Benchmark for CsNbB2O6 (Pmn21)

### Volume
| source | value | notes |
|---|---|---|
| AM05 | 14.97 Å³/atom | calculated |
| SCAN | 14.64 Å³/atom | calculated |
| revPBE+D3 | 15.04 Å³/atom | calculated |
| DFT (LDA) | 14.07 Å³/atom | calculated |
| PBE0 | 14.88 Å³/atom | calculated |
| DFT-HSE06 | 14.9 Å³/atom | calculated |
| PBE+D3 | 14.89 Å³/atom | calculated |
| optB88-vdW | 14.75 Å³/atom | calculated |
| LAK | 14.92 Å³/atom | calculated |
| B3LYP | 15.28 Å³/atom | calculated |
| DFT-PBEsol | 14.69 Å³/atom | calculated |
| rev-vdW-DF2 | 14.72 Å³/atom | calculated |
| r2SCAN+D3 | 14.58 Å³/atom | calculated |
| DFT-PBE | 15.36 Å³/atom | calculated |
| experiment | 14.58 Å³/atom | diffraction |